Computed values

In3P2As [P3m1] was studied in HSE06 hybrid DFT, where its calculated largest spacing between adjacent energy levels near the Fermi level equals 0.972 eV and its calculated highest occupied to lowest unoccupied eigenvalue gap equals 0.972 eV. Within DFT (PBE), the (010) surface plane of ordered Sn₀.₅Ge₀.₅O₂ [P2₁/c, no. 14] (7.0 Å thick film) is found to have a mean NN distance of 1.904 Å, a slab thickness d between the centres of the outermost atoms of 6.733 Å and a minimum nearest-neighbour distance of 1.821 Å. Measurements on Pd (fcc (A1), Fm-3m) find a work function of 4.99 eV. The (001) surface plane of Pd (17.6 Å thick film) was studied in r2SCAN+SOC, where its workfunction equals 5.08 eV. Within HSE06@PBE, ordered Ge₀.₅Si₀.₅C [R3m, no. 160] is found to have a calculated largest spacing between adjacent energy levels near the Fermi level of 2.278 eV and a calculated highest occupied to lowest unoccupied eigenvalue gap of 2.278 eV. Within DFT (PBEsol), TiTaSi2 [P-6m2] is found to have an average DOS within approximately ±0.4 eV of the Fermi level of 0.495 states/eV per atom. A free-standing 2D crystal of S₆Sn₂Ti [C2/m, no. 12] (1 layer thick) was studied in PBE+D3(BJ), where its E_f equals -0.70 eV/atom. Within DFT (PBEsol), the (11-20) surface of BaAgAs [P63/mmc] (11.4 Å film) is found to have a specific surface energy of 0.83 J/m2. Measurements on Mo (bcc, Im-3m) find a mean surface energy of 2.2 J/m². Within optB86b-vdW, the (110) surface of Mo [Im-3m] (11.2 Å film) (remark: doubtful: it includes the strain energy of another functional's geometry) is found to have a specific surface energy of 3.21 J/m2. A free-standing 2D crystal of HfTe₂ [P6₃mc, no. 186] (2L) was studied in DFT-LDA (remark: doubtful), where its workfunction equals 5.00 eV. A neutral Li vacancy in LiRh [P-6m2] (36-atom cell) was studied in DFT-LDA (remark: doubtful), where its average DOS within approximately ±0.4 eV of the Fermi level equals 0.718 states/eV per atom. In substituting for Mg (InMg) (site 2 of 2) in B₂Mg₃O₆ [Pnnm, no. 58] (site fraction 1/12) was studied in vdW-DF (remark: doubtful: it includes the strain energy of another functional's geometry), where its substitution energy equals 5.55 eV. Within DFT (PBE), the (110) surface plane of HfSiTe₄ [Cmc2₁, no. 36] (11.4 Å thick film) is found to have a CBM depth below vacuum of 4.18 eV. Within PET-OMat-S (machine-learned potential), the (100) surface plane of C₃NbTa₂ [C2/m, no. 12] (13.3 Å thick film) is found to have a specific surface energy of 1.21 J/m2. Within SCAN, a neutral vacant S site (VS) (next to 2 Cd and 2 Zn) in ordered Cd₀.₅Zn₀.₅S₀.₇₅Se₀.₂₅ [Pmm2, no. 25] (calculated in a cell of 32 atoms) is found to have a calculated largest spacing between adjacent energy levels near the Fermi level of 2.121 eV and a calculated highest occupied to lowest unoccupied eigenvalue gap of 2.121 eV. Within MACE-MPA-0 (machine-learned potential), ordered Cd₀.₅Mg₀.₂₅Zn₀.₂₅SnO₃ [R3, no. 146] (remark: doubtful: the cell and its end members may not have kept one structure) is found to have an energy relative to the composition-weighted average of CdZnSn₂O₆ and CdMgSn₂O₆ in their R3 forms of 0.712 meV per atom. Experiment gives CTa (Fm-3m) a volume of 11.04 Å³/atom (diffraction). Within PET-OMat-S (machine-learned potential), rock-salt CTa is found to have a volume of 11.2 Å³/atom. Experimentally, CdCl2 (R-3m) has a formation enthalpy of -1.35 eV/atom (trigonal). Within r2SCAN+D3(BJ), CdCl₂ [R3̄m, no. 166] (remark: doubtful: it includes the strain energy of another functional's geometry) is found to have an E_f of -1.41 eV/atom. Within r2SCAN meta-GGA, Al₂InSb₃ [P1, no. 1] is found to have a calculated largest spacing between adjacent energy levels near the Fermi level of 1.229 eV and a calculated highest occupied to lowest unoccupied eigenvalue gap of 1.229 eV. In the lab, GaP (F-43m) shows a bulk modulus of 89 GPa (cubic). Within PBEsol+D3, GaP is found to have a bulk elastic modulus of 82 GPa. ordered In₀.₅Ga₀.₅N [P3m1, no. 156] was studied in DFT-LDA, where its volume equals 13.0 Å³/atom. Within HSE06 hybrid DFT, the (110) surface plane of ordered Sc₀.₅Al₀.₅N [P4/mmm, no. 123] (6.4 Å thick film) is found to have a CBM depth below vacuum of 1.92 eV. Within DFT (PBEsol), the (001) surface plane of GeNiPdSi [P2₁/m, no. 11] (18.0 Å thick film) is found to have a specific surface energy of 1.46 J/m2. CNb [P6₃/mmc, no. 194] was studied in DFT (PBE) (remark: doubtful), where its average DOS within approximately ±0.4 eV of the Fermi level equals 0.432 states/eV per atom. Within r2SCAN meta-GGA, the (112̄0) surface plane of NaS₂Yb [R3̄m, no. 166] (7.7 Å thick film) is found to have a specific surface energy of 0.93 J/m2. A free-standing 2D crystal of ordered YCI₀.₅Br₀.₅ was studied in DFT (PBE), where its a-axis length equals 3.851 Å, its cell parameter along the b axis equals 7.178 Å and its distance between the outermost atomic planes equals 6.793 Å. Within rev-vdW-DF2, LiZnPTe4 [I-4] (remark: doubtful: the gap is so narrow that the bands may be inverted) is found to have a harmonic mean of the directional hole effective masses of 0.458 m_e. GaIn₂Se₃ [P1, no. 1] was studied in PBE+D3(BJ), where its bulk elastic modulus equals 28 GPa. In3GaN4 [P-43m] was studied in DFT (PBE), where its bulk elastic modulus equals 131 GPa. A neutral vacant In site (VIn) in ordered In₀.₂₅Ga₀.₇₅Se [P3m1, no. 156] (calculated in a cell of 32 atoms) was studied in PBE0, where its calculated largest spacing between adjacent energy levels near the Fermi level equals 0.223 eV, its calculated highest occupied to lowest unoccupied eigenvalue gap equals 0.000 eV and its maximum atom-resolved spin moment equals 0.231 μ_B. The (11-20) surface of Al2AsP [P3m1] (7.8 Å film) was studied in HSE06@PBE, where its CBM depth below vacuum equals 3.61 eV. Within vdW-DF-C09, Nb₃O₆Sr [R3m, no. 160] is found to have an average DOS within approximately ±0.4 eV of the Fermi level of 0.441 states/eV per atom. The (100) surface of TiCoNiSi2 [I-4m2] (3.6 Å film) was studied in DFT (PBE), where its workfunction equals 4.31 eV.